{"formula": "InGa6P7", "sg": "R3m", "case": "neutral Ga vacancy (site 6 of 6), 42-atom cell", "xc": "BLYP+D3(BJ)", "remark": "doubtful: the moment doesn't fit the electron count, so bands are partly filled on this k-mesh", "computed largest E_g near the Fermi energy [eV]": 0.629, "computed highest occupied to lowest unoccupied eigenvalue gap [eV]": 0.000}
{"formula": "Na6CoSe4", "sg": "P63mc", "xc": "GAM", "computed largest E_g near the Fermi energy [eV]": 0.461, "computed highest occupied to lowest unoccupied eigenvalue gap [eV]": 0.461}
{"formula": "RuAl3", "sg": "P42/mnm", "case": "substitutional B on the Al site (BAl) (9-fold site), 1 in 24", "xc": "M06-SX", "computed largest E_g near the Fermi energy [eV]": 0.334, "computed highest occupied to lowest unoccupied eigenvalue gap [eV]": 0.334}
{"formula": "Na2TlPO4", "sg": "I-42m", "case": "substitutional F on the O site (FO), 1 in 16", "xc": "HSE06 hybrid DFT", "computed largest E_g near the Fermi energy [eV]": 4.038, "computed highest occupied to lowest unoccupied eigenvalue gap [eV]": 0.000}
{"formula": "orthorhombic YInO3", "case": "substitutional Hg on the In site (HgIn), 1 in 8", "xc": "HSE06 hybrid DFT", "computed largest E_g near the Fermi energy [eV]": 1.978, "computed highest occupied to lowest unoccupied eigenvalue gap [eV]": 1.378, "total spin magnetic moment of the cell [μB]": 1, "largest on-site spin moment [μB]": 0.274, "lab value": "undoped YInO3 (P63cm): band gap 3.8 eV (powder, diffuse reflectance edge)"}
{"formula": "Mg2Cd2ZnTe5", "sg": "I-4m2", "xc": "M05", "computed largest E_g near the Fermi energy [eV]": 3.175, "computed highest occupied to lowest unoccupied eigenvalue gap [eV]": 3.175}
{"formula": "ScAlN2", "sg": "P2/m", "case": "Cd substituting for Al (site 2 of 2), 1 in 6", "xc": "HSE06 hybrid DFT", "remark": "doubtful: the run may have ended in a false, metastable or unconverged electronic or spin state", "computed largest E_g near the Fermi energy [eV]": 1.934, "total spin magnetic moment of the cell [μB]": 0.000, "largest on-site spin moment [μB]": 0.000}
{"formula": "ScGaAlN3", "sg": "P63mc", "xc": "HSE06 hybrid DFT", "computed largest E_g near the Fermi energy [eV]": 4.206, "computed highest occupied to lowest unoccupied eigenvalue gap [eV]": 4.206}
{"formula": "CaSc2O4", "sg": "Cmcm", "case": "substitutional Cd on the Ca site (CdCa), 1 in 6", "xc": "HSE06 hybrid DFT", "computed largest E_g near the Fermi energy [eV]": 4.568, "computed highest occupied to lowest unoccupied eigenvalue gap [eV]": 4.568}
{"formula": "InGa7Te3Se5", "sg": "P3m1", "case": "S substituting for Se (site 3 of 5), 1 in 15", "xc": "DD-RSH-CAM", "computed largest E_g near the Fermi energy [eV]": 1.352, "computed highest occupied to lowest unoccupied eigenvalue gap [eV]": 1.352}
{"formula": "wurtzite MgTe", "sg": "P63mc", "xc": "DD-r2SCANH", "computed largest E_g near the Fermi energy [eV]": 4.112, "computed highest occupied to lowest unoccupied eigenvalue gap [eV]": 4.112, "lab value": "band gap 3.49 eV (β, wurtzite, direct)"}
{"formula": "Y2SnTe4", "sg": "P-1", "case": "substitutional Pb on the Sn site (PbSn), 1 in 5", "xc": "HSE06 hybrid DFT", "computed largest E_g near the Fermi energy [eV]": 0.947, "computed highest occupied to lowest unoccupied eigenvalue gap [eV]": 0.947}
{"formula": "Zn3S2Se", "sg": "I-4m2", "case": "neutral S-on-Se antisite (SSe), 30-atom cell", "xc": "r2SCAN meta-GGA", "computed largest E_g near the Fermi energy [eV]": 2.359, "computed highest occupied to lowest unoccupied eigenvalue gap [eV]": 2.359}
{"formula": "Sr5Cu2O8", "sg": "I4/mmm", "xc": "DD-RSH-CAM+SOC", "computed largest E_g near the Fermi energy [eV]": 3.788, "computed highest occupied to lowest unoccupied eigenvalue gap [eV]": 3.788}
{"formula": "In2GaAs3", "sg": "P21", "case": "neutral Ga-on-In antisite (site 1 of 2), 24-atom cell", "xc": "HSE06 hybrid DFT", "computed largest E_g near the Fermi energy [eV]": 0.520, "computed highest occupied to lowest unoccupied eigenvalue gap [eV]": 0.520}
{"formula": "CaTlTeI", "case": "Br substituting for I in a sheet, 1 in 9", "xc": "PBEsol+D3(BJ)", "computed largest E_g near the Fermi energy [eV]": 2.395, "computed highest occupied to lowest unoccupied eigenvalue gap [eV]": 2.395}